DFT results

Compound; Space group; Case; Functional; Remark; Result; measured
Cu3AgHf2S4Se2; P1; -; DFT (PBEsol); -; heat of formation -0.68 eV per atom; -
θ-Al2Cu; I4/mcm; -0.75% uniaxial strain along [100]; DFT (PBEsol); -; "electronic DOS in a window of about ±0.2 eV centered on the Fermi energy 0.345 states/eV per atom; strain energy per atom 0.375 meV atom⁻¹; σ (uniaxial, tension positive) -1.173 GPa"; -
Ni2AgSn; Ama2; at 4 GPa; TM; -; electronic DOS in a window of about ±0.2 eV centered on the Fermi energy 0.617 states/eV per atom; -
Sc3BiO7; Cmcm; -; DFT (PBEsol); -; CBM effective mass 0.67 m_0; -
InBiSb2O8; I-4; -; r2SCAN meta-GGA; -; CBM effective mass 1.32 m_0; -
Au7Al3; C2/m; -; SCAN+rVV10; -; electronic DOS in a window of about ±0.2 eV centered on the Fermi energy 0.228 states/eV per atom; -
1T-platinum disulphide; P-3m1; -; r2SCAN+D3(BJ); -; "lattice parameter a 3.552 Å; lattice parameter c 5.079 Å; ρ_calc 7.756 g/cm³; mean nearest-neighbor separation 2.387 Å"; a = 3.544, c = 5.029 Å (CdI2 type), density 7.66 g/cm³ (298 K)
Sb2Se2Te; R-3m; +1% uniaxial strain along [0001]; rVV10; -; computed minimum direct band gap 0.164 eV; -
LaHBrI; P3m1; -; r2SCAN+D3(BJ); -; harmonic mean of the directional hole effective masses 1.977 m_0; -
BeHgPbSe4; I-4; -; PET-OMAD-S (machine-learned potential); -; lowest q = 0 optical phonon frequency ν_opt (minus sign if imaginary) 44.76 cm^-1; -
copper aluminium disulphide (CuAlS2); P42/m; -; SCAN; -; harmonic mean of the directional hole effective masses 1.152 m_0; CuAlS2 (I-42d): hole mass 1.1 m_e (single crystal, heavy holes, topmost valence band V1, from exciton translation mass 1.0-1.3, exciton reflectivity analysis)
CoCu3In4; P4/mmm; -; DFT (PBEsol); -; net magnetization 0.08 μB per atom; -
Mg3GeZn3O7; R3m; -; DFT (PBEsol); -; harmonic mean of the directional hole effective masses 2.527 m_0; -
Fe3PbTe2; P63/mmc; -; r2SCAN+rVV10; -; "electronic DOS in a window of about ±0.4 eV centered on the Fermi energy 0.626 states/eV per atom; spin polarisation near the Fermi level -52.16 %; largest local magnetic moment (spin contribution) 3.042 μB"; -
neptunium (Np); P4/nmm; -; BEEF-vdW; -; average volume per atom 18.6 Å^3/atom; Np (Pnma): volume 19.22 Å³/atom (diffraction)
InGeTe2; P4/mmm; -; DFT-LDA; -; computed energy gap 0.00 eV; -
PbGeS3; P-31m; -; PET-OMat-S (machine-learned potential); doubtful: it includes the strain energy of another functional's geometry; heat of formation -0.25 eV per atom; -
ordered ScHf0.5Zr1.5Al3; C2; -; r2SCAN meta-GGA; -; "ρ_calc 5.093 g/cm³; mean nearest-neighbor separation 2.966 Å; lattice parameter a 9.370 Å; b 12.85 Å; lattice parameter c 8.572 Å; conventional-cell β 117.2 °"; -
KHgF3; Pm-3m; -; PBEsol+D3; -; average volume per atom 17.9 Å^3/atom; KHgF3 (Cmmm): volume 17.15 Å³/atom (diffraction)
TiCoCu; I4mm; at 7.5 GPa; AM05; -; net magnetization 0.00 μB per atom; -
C6H2Br4; P21/c; -; DFT-LDA; doubtful: it includes the strain energy of another functional's geometry; heat of formation 0.00 eV per atom; -
GaB4NP4; R3m; -; HISS; -; average volume per atom 11.8 Å^3/atom; -
zinc carbodiimide (ZnCN2); P63/mmc; -; DFT (PBEsol); doubtful; harmonic mean of the directional hole effective masses 1.091 m_0; -
alpha-stannous selenide; Pnma; +1.5% uniaxial strain along [001], other dimensions held; r2SCAN+rVV10; -; "mean nearest-neighbor separation 2.760 Å; min. Se–1NN distance 2.760 Å; distance from Se to its farthest first-shell neighbor 2.774 Å"; -